Within r2SCAN meta-GGA, InGa3AsBi3 [Amm2] is found to have a calculated band gap of 0.0 eV.
Within GGA-PBEsol, GeSi5 [C222] (ε_biax = +1.5% in the (001) plane) (remark: doubtful: the gap is so narrow that the bands may be inverted) is found to have a hole mass (harmonic mean over directions) of 0.222 m_e.
bismuthyl fluoride (BiOF) [R-3m] was studied in HSE06+D3, where its calculated smallest direct gap equals 4.502 eV. In experiments on BiOF (P4/nmm), the band gap is 3.4 eV.
Within PET-OMAD-S (machine-learned potential), Pt3Pd2In [Fddd] (-3% biaxial strain in the (001) plane, other dimensions held) is found to have an energy relative to the unstrained cell of 44.64 meV/atom and a mean in-plane stress, positive in tension of -16.65 GPa.
Ga3InPSb3 [Amm2] (+3% biaxial strain parallel to (100), zero out-of-plane strain) was studied in HSE06 hybrid DFT, where its calculated band gap equals 0.2 eV.
Ni3CoFe6 [P4mm] was studied in MEAM (force field), where its shear modulus (Hill average) equals 60.54 GPa, its Young's modulus (Hill average) equals 163.6 GPa, its elastic constant C11 equals 311.2 GPa, its elastic constant C12 equals 85.29 GPa, its elastic constant C13 equals 151.8 GPa and its elastic constant C33 equals 250.3 GPa.
Within GGA-PBEsol, MgGa2SnN4 [Pmm2] is found to have an elastic Debye temperature of 524.7 K.
Ba4MgAgSn4 [Cm] was studied in GGA-PBEsol, where its calculated band gap equals 0.0 eV.
Within r2SCAN meta-GGA, AuNb4 [Fmmm] is found to have a density of states within about 0.2 eV of the Fermi level of 0.881 states/eV per atom.
Co7Ti [Fm-3m] (-2.25% biaxial strain parallel to (001), zero out-of-plane strain) was studied in DFT-LDA, where its net magnetic moment equals 0.7 μB/atom.
Pt3Co5Pd2 [P3m1] was studied in EAM (force field) (remark: without LO-TO splitting), where its highest zone-center phonon frequency equals 310 cm-1.
Within HSE06 hybrid DFT, Sn3Bi2Se3Te3 [C2/m] (+1% biaxial strain in the (010) plane) is found to have a density of states within about 0.4 eV of the Fermi level of 0.207 states/eV per atom.
MoAg2Co [Cmcm] was studied in GGA-PBEsol, where its density equals 10.40 g/cm³, its mean distance to the nearest neighbour equals 2.509 Å, its lattice constant a equals 5.135 Å, its lattice constant b equals 10.70 Å, its lattice constant c equals 4.310 Å and its mean distance from the Ag site to its 12 nearest neighbours equals 2.802 Å.
ordered MgSe0.5S0.5 [P-4m2] was studied in DFT-LDA, where its mean electron effective mass equals 0.23 m_e.
AlGa3AsSb3 [P3m1] was studied in PET-OMat-S (machine-learned potential), where its lowest optical phonon at the zone centre (negative if imaginary) equals 36.12 cm⁻¹.
Within optB88-vdW, Pt13Pd2 [P-1] is found to have a density of states within about 0.4 eV of the Fermi level of 1.559 states/eV per atom.
Sn2Au3Ni3 [Pm] was studied in rSCAN, where its density of states within about 0.2 eV of the Fermi level equals 0.496 states/eV per atom.
Zn3Mg2S2Se3 [Imm2] was studied in GGA-PBEsol, where its mean electron effective mass equals 0.16 m_e.
Ga3Np [P4/mmm] (+2.25% [110] uniaxial strain) was studied in GGA-PBEsol (remark: not the ground state), where its density of states within about 0.4 eV of the Fermi level equals 1.730 states/eV per atom, its largest spin moment on one atom equals 3.334 μB, its energy relative to the unstrained cell equals 3.752 meV/atom and its uniaxial stress, positive in tension equals 2.919 GPa. As measured, unstrained Ga3Np (Pm-3m) has an ordered moment of 1.5 μB (for Np, Mössbauer spectroscopy).
Within GFN1-xTB (tight binding), TaTi3C2N2 [R-3m] (ε_biax = +0.75% in the (10-10) plane) is found to have an energy relative to the unstrained cell of 1.493 meV/atom and a mean in-plane stress, positive in tension of 3.266 GPa.
Within r2SCAN meta-GGA, Al7P4Sb3 [R3] (-1% biaxial strain in the (11-20) plane) (remark: doubtful) is found to have a mean electron effective mass of 0.32 m_e.
Within r2SCAN meta-GGA, AlZn2Au8 [C2/m] (ε_biax = -2% in the (100) plane) is found to have a density of states within about 0.4 eV of the Fermi level of 0.255 states/eV per atom, an energy relative to the unstrained cell of 4.629 meV/atom and a mean in-plane stress, positive in tension of -1.778 GPa.
Sn3TiSSe7 [P3m1] (pressure: 3 GPa) was studied in r2SCAN+D3(BJ), where its volume equals 23 Å³/atom.
Within PET-OMat-S (machine-learned potential), CuGaSnSe4 [I-4] (-1% biaxial strain in the (001) plane) is found to have a volume of 26 Å³/atom.
Within GGA-PBEsol, Ti2Sr2Sb2OF2 [I4/mmm] (ε_biax = +2.25% in the (001) plane) is found to have a calculated band gap of 0.0 eV.
Within r2SCAN meta-GGA, Ti2FeSi2 [P4/mbm] is found to have a density of states within about 0.2 eV of the Fermi level of 0.446 states/eV per atom, a spin polarisation near the Fermi level of -18.83 % and a largest spin moment on one atom of 2.270 μB.
Within GGA-PBEsol, CaCdMo2O8 [I-4] is found to have an elastic Debye temperature of 342.6 K.
Within v2-sregTM, HfZrMn4 [F-43m] (spins up-up-down-down) is found to have a density of states within about 0.2 eV of the Fermi level of 0.965 states/eV per atom.
KCN [Cc] was studied in DD-PBE0, where its onset of strong absorption (10 per μm) equals 10.74 eV, its reflectance at 589 nm equals 2.931 %, its refractive index at 589 nm equals 1.413, its extinction coefficient at 589 nm equals 0.000, its refractive index at 193 nm equals 1.481 and its extinction coefficient at 193 nm equals 0.000. Experimentally, KCN (cubic, Fm-3m) has a refractive index of 1.41 (at 589 nm).
Within PET-OMAD-S (machine-learned potential), V7Li [I4/mmm] is found to have a volume of 13 Å³/atom.
Within GGA-PBEsol, Al2CaP2 [P63/mmc] is found to have a calculated smallest direct gap of 1.730 eV.
Within GGA-PBEsol, TaMn5 [P-62m] is found to have a calculated band gap of 0.0 eV.